{"compound": "Mg1 Se7 Zn6", "space_group": "R3m", "method": "GGA-PBEsol", "hole mass (harmonic mean over directions) [m_e]": 0.275, "shear modulus (Hill average) [GPa]": 25.58, "Young's modulus (Hill average) [GPa]": 67.46, "elastic constant C11 [GPa]": 103.3, "elastic constant C12 [GPa]": 44.17}
{"compound": "Re1 Ti2", "space_group": "P-3m1", "method": "rev-vdW-DF2", "formation energy [eV per atom]": -0.30}
{"compound": "Pt2Zn4AlSi", "space_group": "P-6m2", "method": "r²SCAN", "formation energy [eV per atom]": -0.48}
{"compound": "Al2 As3 P1 Sr3", "space_group": "C2", "system": "+1.2% uniaxial strain along [100]", "method": "BEEF-vdW", "volume [Å³ per atom]": 27.3}
{"compound": "Au1 Pd3", "space_group": "I4/mmm", "method": "r²SCAN", "resistivity at 300 K [μΩ cm]": 12.1}
{"compound": "Y10PN", "space_group": "P2/m", "method": "HSE", "density of states within about 0.4 eV of the Fermi level [states/eV per atom]": 0.967, "highest zone-centre vibration of the computed cell [cm⁻¹]": 391.4, "energy of mixing from Y5N and Y5P in the R-3m structure [meV/atom]": 21.49}
{"compound": "Co1 Si2 W1 Zr1", "space_group": "I-4m2", "system": "+3% biaxial strain in the (110) plane", "method": "AM05", "net magnetic moment [μB per atom]": 0.26}
{"compound": "CsNaPtH2", "space_group": "R3m", "method": "LDA", "formation energy [eV per atom]": -0.24}
{"compound": "TiSiC2", "space_group": "P3m1", "method": "GLLB-SC", "remark": "doubtful", "mean electron effective mass [electron masses]": 0.37}
{"compound": "Cu1 S2 Y1", "space_group": "P-42_1m", "method": "MS1", "volume [Å³ per atom]": 20.7, "measured": "Cu1 S2 Y1 (Pnma): volume 21.06 Å³/atom (diffraction)"}
{"compound": "Cu5 Pt1", "space_group": "P4/mmm", "method": "BLYP", "density of states within about 0.2 eV of the Fermi level [states/eV per atom]": 0.331}
{"compound": "Ni1 Si1 W2", "space_group": "P4/mmm", "method": "HSE", "density of states within about 0.2 eV of the Fermi level [states/eV per atom]": 0.403, "mean Fermi velocity [10⁵ m/s]": 6.051}
{"compound": "Ni3Bi", "space_group": "Fmmm", "method": "r²SCAN", "volume [Å³ per atom]": 13.5}
{"compound": "As1 N2 Ti3", "space_group": "P6_3/mmc", "method": "GGA-PBEsol", "density of states within about 0.4 eV of the Fermi level [states/eV per atom]": 0.513, "shear modulus (Hill average) [GPa]": 119.8, "Young's modulus (Hill average) [GPa]": 303.7, "elastic constant C11 [GPa]": 347.9, "elastic constant C12 [GPa]": 114.4, "elastic constant C13 [GPa]": 172.5}
{"compound": "B1 Ba1 La1 S4", "space_group": "C2/m", "method": "GGA-PBEsol", "mean electron effective mass [electron masses]": 0.79}
{"compound": "Mg1 N1 Y3", "space_group": "Pm-3m", "system": "+3% biaxial strain in the (001) plane", "method": "PET-OMAD-S (machine-learned potential)", "energy relative to the unstrained cell [meV/atom]": 16.29, "mean in-plane stress, positive in tension [GPa]": 3.720}